With r2SCAN meta-GGA, we obtain for rhombohedral LaYAl₂O₆ in No. 155 (uniaxial strain ∥ [0001]: -1%) an average transverse strain of 0.184 %.
Calculations on a two-dimensional crystal of AlNbAs₂Br₂ (in-plane strain: +1.6%, biaxial) with r2SCAN meta-GGA (remark: doubtful) yield a conduction band minimum below the vacuum level of 5.09 eV.
With DFT-LDA, we obtain for hexagonal Sr₂Br₃I in No. 187 ((101̄0) biaxial strain, ε = +1.5%) (remark: without LO-TO splitting) a top zone-centre optical mode of 171 cm^-1.
With PET-OMat-S (machine-learned potential), we obtain for rhombohedral Mn₂NiAuPb₂ in No. 160 a bulk modulus K of 74 GPa.
In experiments on Sr2NiWO6 (tetragonal B-site ordered double perovskite, I4/m), the ordered moment is 1.9 μB (for Ni, 1.5 K, neutron powder diffraction). With HSE06 hybrid DFT, we obtain for cubic double perovskite Sr₂NiWO₆ a largest atomic spin magnetic moment of 1.733 μ_B.
Calculations on PbB2SnO6 in R-3 with MACE-MPA-0 (machine-learned potential) yield an elastic tensor component C44 of 39.52 GPa, a νH of 0.314, a polycrystalline longitudinal sound velocity of 5.403 km/s, a vt (polycrystal) of 2.813 km/s and a θD from the mean sound velocity of 403.2 K.
In the lab, Nb2O5 (phase not stated) shows a formation enthalpy of -1899.5 kJ/mol (powder, 298.15 K). Calculations on B-Nb₂O₅ with r2SCAN meta-GGA (remark: doubtful: it includes the strain energy of another functional's geometry) yield a formation energy of -2.93 eV/atom.
Experiment gives unstrained NaLuS2 (R-3m) a volume of 21.69 Å³/atom (300 K, diffraction). Calculations on rhombohedral NaLuS₂ in No. 166 (uniaxial strain ∥ [11̄00]: +1.5%) with DFT (PBE) yield a volume of 22.2 Å3/atom.
Calculations on rhombohedral InGaSe₃ in No. 167 with SevenNet-l3i5 (machine-learned potential) yield an elastic tensor component C11 of 60.21 GPa, an elastic tensor component C12 of 65.93 GPa, an elastic tensor component C13 of 24.85 GPa, an elastic tensor component C33 of 45.55 GPa and an elastic tensor component C44 of 2.99 GPa.
With rev-vdW-DF2, we obtain for orthorhombic Mo₃VS₂Te₆ in No. 25 ((010) biaxial strain, ε = -3%) a volume of 22.9 Å3/atom.
Calculations on TiTaVSi6 in P2 (-3% biaxial strain in the (001) plane) with r2SCAN meta-GGA yield a longest center-to-vertex distance in the Ta coordination polyhedron of 2.708 Å and a strain perpendicular to the (001) plane of 1.331 %.
Calculations on monoclinic LiVAs₂O₇ in No. 4 with PBE+U yield a largest atomic spin magnetic moment of 1.890 μ_B.
Calculations on monoclinic In₂Ga₃AlP₆ in No. 8 with DFT (PBEsol) yield a volume of 19.9 Å3/atom.
Calculations on Li2Be2CS in P4mm with PBE+D3(BJ) (remark: without LO-TO splitting) yield a top zone-centre optical mode of 734 cm^-1.
Calculations on SrFe2P2O8 in R-3 with PBE+U yield a largest atomic spin magnetic moment of 3.770 μ_B.
With PBE0@PBE, we obtain for monoclinic GeC₃O₈ in No. 5 a calculated direct band gap of 7.148 eV.
Calculations on CoNi4Si10 in R-3m (-1.5% uniaxial strain along [0001]) with DFT-LDA yield a volume of 12.6 Å3/atom.
Calculations on Na2CuClBr2 in P3m1 with PBE+D3(BJ) yield a volume of 21.9 Å3/atom.
With r2SCAN meta-GGA, we obtain for orthorhombic AgAl in No. 65 (at a pressure of 10 GPa) an electronic density of states near the Fermi level (within about 0.2 eV) of 0.232 states/eV per atom and a Fermi velocity averaged over the Fermi surface of 10.44 10⁵ m/s.
Calculations on Ba3ZrTi2O9 in Pmm2 (at 8 GPa) with r2SCAN meta-GGA yield a calculated direct band gap of 2.894 eV.
Calculations on a two-dimensional crystal of NbWReS₆ (+1% in-plane uniaxial strain perpendicular to the shortest lattice vector, other dimensions fixed) with HSE06@PBE (remark: doubtful: the step to a band edge, which was taken from another method's bands, may not hold here) yield a conduction band minimum below the vacuum level of 4.14 eV.
Calculations on cubic Al₄SbAs₃ in No. 215 with LDA+SOC yield an elastic tensor component C44 of 48.66 GPa.
With SevenNet-l3i5 (machine-learned potential), we obtain for trigonal InTlBi₂ in No. 156 an elastic tensor component C44 of 4.75 GPa, a νH of 0.406, a polycrystalline longitudinal sound velocity of 2.142 km/s, a vt (polycrystal) of 0.851 km/s and a θD from the mean sound velocity of 82.26 K.
Calculations on tetragonal Rb₂PdBr₄ in No. 123 with DFT (PBEsol) yield an isotropic shear modulus μ (Hill approximation) of 6.53 GPa, an E_VRH of 16.32 GPa, an elastic tensor component C11 of 20.97 GPa, an elastic tensor component C12 of 3.91 GPa and an elastic tensor component C13 of 7.35 GPa.
Calculations on monoclinic Pt₃Pd₅Si₈ in No. 6 with r2SCAN meta-GGA yield an electronic density of states near the Fermi level (within about 0.4 eV) of 0.242 states/eV per atom.
Calculations on Sc2O2Se in I4/mmm (at 5 GPa) with PET-OMat-S (machine-learned potential) yield a volume of 14.3 Å3/atom.
Calculations on rhombohedral HfZrTiS₆ in No. 146 with PBE+D3(BJ) yield a harmonic mean of the directional hole effective masses of 0.530 m0.
In experiments on TiO2 (P42/mnm) at ambient pressure, the volume is 10.39 Å³/atom (300 K, diffraction). With DFT (PBE), we obtain for TiO2 in Pca21 (at 10 GPa) a volume of 9.2 Å3/atom.
Calculations on tetragonal TaGeSi in No. 107 ((001) biaxial strain, ε = -0.75%) with r2SCAN meta-GGA yield an electronic density of states near the Fermi level (within about 0.2 eV) of 0.261 states/eV per atom and a Fermi velocity averaged over the Fermi surface of 8.101 10⁵ m/s.
With DFT (PBE), we obtain for Cd3SSeTe in Cm a d_min(Te–first shell) of 2.788 Å and a longest center-to-vertex distance in the Te coordination polyhedron of 2.868 Å.
With DFT (PBE), we obtain for rhombohedral CaCN₂ in No. 166 an average electron effective mass of 0.62 m0.
Calculations on rhombohedral Mn₃Co₄ in No. 166 ((0001) biaxial strain, ε = -1%) with PET-OMat-S (machine-learned potential) yield a ΔE vs. the undeformed cell of 3.658 meV atom⁻¹ and a direction-averaged in-plane stress σip (positive for tension) of -6.114 GPa.